Simulation summary

crystal & symmetry & case & functional & remark & result & experiment \\
\hline
Ba3LaO4 & C2/m & (010) surface, 3.8 Å film & DFT-r2SCAN & - & calculated band gap 0.00 eV & - \\
CaGaI3 (calcium gallium iodide) & C2/m, #12 & (110) surface, d_slab = 19.4 Å & LAK & - & conduction band minimum below the vacuum level 2.64 eV & - \\
chalcopyrite cadmium silicon arsenide & - & - & mBEEF & - & average electron effective mass 0.08 mₑ & - \\
ZrPtIn5 intermetallic & P4/mmm, #123 & Pd_Pt, substituted fraction x = 1/4 & DFT-HSE06 & doubtful: it includes the strain energy of another functional's geometry & substitution energy 0.09 eV & - \\
Ir7Rh3 intermetallic & P-1, #2 & - & r²SCAN+SOC & - & DOS within ~0.4 eV of E_F 1.022 states/eV per atom & - \\
D03 Fe3Ge & - & - & MS2 & doubtful: the cells may be in different spin or electronic states, so their differences needn't come from the stated change & net magnetic moment μ 1.47 μ_B/atom & saturation moment per atom = 1.323 μB (saturation magnetisation) \\
Ca2Pt3InAl4 intermetallic & P-4m2, #115 & Y_Ca, 25% Y doping & DFT-PBEsol & - & DOS within ~0.4 eV of E_F 0.498 states/eV per atom & - \\
Ti2NbSb (titanium niobium antimonide) & - & (110) film, ≈10-Å-thick layer with the outermost Sb substituted by As, indices in the ordered crystal's lattice basis & DFT-PBEsol & - & calculated band gap 0.00 eV & - \\